1. orthorhombic AuMg3Zn2 [Amm2]: PBEsol+D3(BJ) E_f -0.26 eV/atom
2. monoclinic ordered ScSe0.5Te0.5 [C2/m]: SevenNet-l3i5 (machine-learned potential) volume 23.0 Å3/atom
3. monoclinic GaSbTa2O8 [P2]: SCAN (remark: doubtful: it includes the strain energy of another functional's geometry) SbTaO4–GaTaO4 mixing energy (Pnc2 endmembers as reference) 39.13 meV per atom
4. CsCuC2 [P4/mmm], on the lattice of RbCuC2: LDA+SOC (remark: without LO-TO splitting) highest-frequency Γ mode without LO–TO splitting 1984 1/cm; vs observed: unstrained CsCuC2 (P42/mmc): highest zone-centre phonon 1945 cm⁻¹ (powder, Raman)